corundum-type gallium oxide(0001) slab, 6.7 Å thick layer by HSE06@PBE => ionization energy 8.54 eV
Na3As-type sodium antimonide(0001) slab, 19.1 Å thick layer by PBE+D3(BJ) => ionization energy 2.82 eV [experimental value: Na3Sb (P63/mmc): ionisation energy = 3.1 eV (film, photoelectric threshold energy, photoemission threshold)]
SnBiSbTe4 (space group R3m, no. 160), 2D slab, thickness 1 layer by DFT (LDA) (remark: doubtful) => ionization energy 5.16 eV
CdZnO2(11-20) slab (space group R3m, no. 160), 10.1 Å thick layer by DFT (PBEsol) => ionization energy 5.74 eV
LuN (space group Fm-3m), (001) surface, 9.4 Å film by DFT (PBEsol) => ionization energy 3.32 eV
molybdenum disulfide (MoS2), Mo-site W (W(Mo)) in a sheet, sublattice concentration 1/12 by HSE06@PBE => ionization energy 6.09 eV
hafnium silicate (HfSiO4) (space group F-43m, no. 216), (1 1 0)-oriented surface, 5.8 Å thick layer by DFT (PBEsol) => ionization energy 5.34 eV
In2SeS (space group P3m1), sheet, 3 layers by revPBE+D3(BJ) (remark: doubtful) => ionization energy 5.72 eV
CaCl2 (space group Fm-3m), (110) surface, 4.7 Å film by HSEsol => ionization energy 7.56 eV
In2NCl (space group Pmn2_1, no. 31), 2D slab, thickness of 2 layers by PBE+D3(BJ) => ionization energy 5.79 eV
PbSnSeTe(11-20) slab (space group R3m, no. 160), 4.4 Å thick layer by SCAN => ionization energy 4.75 eV
HfZrSn2S8 (space group Pm, no. 6), 2D slab, thickness of 2 layers by rev-vdW-DF2 => ionization energy 6.77 eV
chalcopyrite copper indium sulfide(1 1 0) slab, 7.9 Å thick layer by r2SCAN+D3(BJ) => ionization energy 5.23 eV [experimental value: CuInS2 (I-42d): ionisation energy = 5.05 eV]
sodium chloride (NaCl), (001)-cut slab, t ≈ 14 Å, outermost Na atoms replaced with K by DFT (PBE) => ionization energy 5.54 eV
hexagonal diamond Sn (space group P63/mmc), (0001) surface, 3.8 Å film, hydrogen-capped by DFT (LDA) => ionization energy 5.02 eV
YScAlN3(1 0 0) slab (space group C2/m, no. 12), 9.6 Å thick layer by DFT (PBE) => ionization energy 3.18 eV
antimony selenide (Sb2Se3) (space group Pnma, no. 62), 2D slab, thickness 1 layer by r2SCAN+rVV10 => ionization energy 5.35 eV [experimental value: Sb2Se3 (orthorhombic, Pbnm setting, Pnma): ionisation energy = 5.13 eV ((100) face, XPS valence band edge and secondary electron cut-off)]
InGaP2(11-20) slab (space group P3m1, no. 156), 4.0 Å thick layer by DFT (PBEsol) => ionization energy 5.71 eV
SnPtS2Se2 (space group P2/m, no. 10), 2D slab, thickness of 2 layers by rev-vdW-DF2 => ionization energy 5.63 eV
2H-tin disulfide, 2D slab, thickness of 2 layers by r2SCAN+D3(BJ)-ATM => ionization energy 7.09 eV [experimental value: SnS2 (P-3m1): ionisation energy = 6.54 eV]
chalcopyrite-type zinc germanium phosphide(1 1 0) slab, 5.8 Å thick layer by DFT (PBEsol) => ionization energy 5.43 eV
rhombohedral bismuth selenide, 2D slab, thickness of 2 layers by PBE+D3 => ionization energy 5.58 eV
Pb5SeTe4 (space group R-3m), (11-20) surface, 9.0 Å film by DFT (PBE) => ionization energy 4.62 eV
alpha-lead(II) oxide, 2D slab, thickness of 3 layers by DFT (LDA) => ionization energy 4.35 eV